BaPd2Au (space group R-3m, rhombohedral) by DFT-LDA -> calculated band-gap energy 0.00 eV
Sc3YO6 (space group P3m1, trigonal) by HSE06 hybrid DFT -> calculated band-gap energy 5.12 eV
RbZn2BO3Cl2 (space group R32, rhombohedral) by evGW@r2SCAN -> calculated band-gap energy 7.56 eV; vs observed: optical gap 6.26 eV (UV absorption)
AgNCO (space group Cmcm, orthorhombic) by GW (G₀W₀@PBE) -> calculated band-gap energy 3.49 eV; vs observed: optical gap 4.0 eV (optical)
Ba2SrO3 (space group Immm, orthorhombic), +3% uniaxial strain along [010] by r2SCAN+D3(BJ)-ATM -> calculated band-gap energy 2.79 eV
Zr2TiSiO8 (space group Imm2, orthorhombic) by LDA+U -> calculated band-gap energy 2.38 eV
Mo6GeSi2 (space group P-62m) by HSEsol -> calculated band-gap energy 0.00 eV
Sr2MgCrO6 (space group I4/m) by DFT-LDA -> calculated band-gap energy 0.37 eV
ordered Si0.5Ge0.5O2 (space group Cc, monoclinic), +1.6% biaxial strain in the (001) plane by r2SCAN0 -> calculated band-gap energy 7.77 eV
AcAg2BSe4 (space group I222, orthorhombic) by DD-PBE0 -> calculated band-gap energy 0.84 eV
beta-BeO by HSE06 hybrid DFT -> calculated band-gap energy 9.14 eV; vs observed: BeO (wurtzite, P63mc): band gap 10.6 eV
ordered Ta0.5Nb0.5W5 (space group P-1, triclinic) by HSE06 hybrid DFT -> calculated band-gap energy 0.00 eV
trigonal Se by r2SCAN+rVV10 -> calculated band-gap energy 1.05 eV; vs observed: band gap 1.8 eV (298 K)
LiCuGa2Se4 (space group I-4), +1.5% uniaxial strain along [110], other dimensions held by DFT-LDA -> calculated band-gap energy 0.79 eV
NaSr4B3N6 (space group Im-3m, cubic), on the lattice of NaBa4B3N6 by HSE06 hybrid DFT -> calculated band-gap energy 2.59 eV
AlB2N3 (space group Imm2) by MS0 -> calculated band-gap energy 3.80 eV